DFT results

[optB88-vdW] AlGa2N3 [Immm, #71], uniaxial strain ∥ [001]: -1%: calculated energy band gap = 1.2 eV [measured: AlGa2N3 (alloy, P63mc): band gap = 4.09 eV (film, photoluminescence peak)]
[PBE] Co7Zr4Ge6 [Im-3m, #229], uniaxial strain ∥ [001]: -0.5%: calculated energy band gap = 0.0 eV
[PBEsol] TiWO4 [Cmmm, #65], uniaxially strained by -3% along [100], zero transverse strain: calculated energy band gap = 0.0 eV
[B3LYP] InAlSc2Y2N6 [P2/m, #10], -4.5% isotropic strain within the (001) plane: calculated energy band gap = 1.9 eV
[rev-vdW-DF2] Rh3Ir3HfAs4 [Amm2, #38], +1% isotropic strain within the (100) plane: calculated energy band gap = 0.0 eV
[HSE06] ordered Sc0.75Ga0.25N [Pm, #6], at the lattice parameters of In3GaN4: calculated energy band gap = 3.5 eV
[PBE0] halite (table salt): calculated energy band gap = 7.3 eV [measured: band gap = 8.7 eV (single crystal, direct)]
[HSE06] In6N3P2As [P3m1, #156]: calculated energy band gap = 0.0 eV
[PBE+D3(BJ)] 1T-titanium ditelluride: calculated energy band gap = 0.0 eV [measured: band gap = 0 eV (metallic, no gap)]
[HSE06] Ge5Si [P-62m]: calculated energy band gap = 0.5 eV
[GW (G0W0 from PBE)] wurtzite aluminium phosphide: calculated energy band gap = 2.8 eV [measured: AlP (phase not stated): band gap = 2.45 eV (approximate)]
[PBEsol] VW [Cmmm], -1% biaxial strain in the (001) plane: calculated energy band gap = 0.0 eV